DFT results

According to r2SCAN, KTlI2 (space group C2/m) has a theoretical density of 4.646 g/cc, an average nearest-neighbour interatomic distance of 3.540 Å and an average distance from K to its 6 nearest neighbors of 3.539 Å.
At the HSE06 level, a (111)-oriented CdO surface (space group Pm-3n) (film thickness 3.6 Å) shows an ionization potential (IP) of 6.71 eV.
Experimentally, Fe2O3 (C2/c) has a volume of 10.07 Å³/atom (293 K, diffraction). At the SevenNet-l3i5 (machine-learned potential) level, Fe2O3 (space group R-3c) shows a cell volume per atom of 10.6 Å³ per atom.
At the r2SCAN level, the (110) surface of Sc2In3 (space group P4/m) (10.0 Å film) shows a surface energy of 1.32 J/m^2.
According to BEEF-vdW, a (010)-oriented PdIn2 surface (space group Fddd) (film thickness 9.8 Å) has an electronic DOS in a window of about ±0.2 eV centered on the Fermi energy of 0.374 states/eV per atom.
At the r2SCAN level, neutral antisite Pt on the Ta sublattice (Pt_Ta) in TaRuPtPd (space group Pmmm) (32-atom cell, chemical potentials of the pure elements) shows an E_form of 2.85 eV.
At the r2SCAN level, a neutral vacancy on the Tl sublattice (V_Tl) in TlGaF6 (space group R-3) (32-atom simulation cell) shows a mean radial displacement of the defect's first coordination shell (positive outward) of 0.099 Å and a largest displacement of a host atom of 0.126 Å.
At the r2SCAN level, a (100)-oriented YbGa2Al2 surface (space group I4/mmm) (film thickness 4.1 Å) (remark: doubtful) shows an electronic DOS in a window of about ±0.2 eV centered on the Fermi energy of 1.450 states/eV per atom.
According to PBEsol, a neutral Fe interstitial (Fe_i) in skutterudite PrFe4As12 (34-atom simulation cell) (remark: doubtful) has a largest displacement of a host atom of 0.248 Å.
According to r2SCAN, the (010) surface of YTaN2 (space group Pnma) (8.0 Å film) has a work function φ of 3.50 eV.
At the r2SCAN level, a W substitutional on Ag (W_Ag) in gamma-CuTi-type TiAg (1/16 substitution) shows an electronic DOS in a window of about ±0.4 eV centered on the Fermi energy of 0.574 states/eV per atom.
At the PBEsol level, Sr substituting for Ba (12-fold site) in Ba2Ta2O7 (space group Cmcm) (1 in 8) shows a substitution energy of -0.01 eV.